Compound, Space group, Case, Theory, Calculated band gap [eV], experiment
CsCdBr3, Pm-3m, on the lattice of CsPbBr3, HSE06@PBE, 1.32, unstrained CsCdBr3 (P63/mmc): optical gap = 4.1 eV (experimental value quoted from earlier work)
K2NiF4-type Ba2ZrO4, -, "+3% uniaxial strain along [110], other dimensions held", PBE, 3.01, -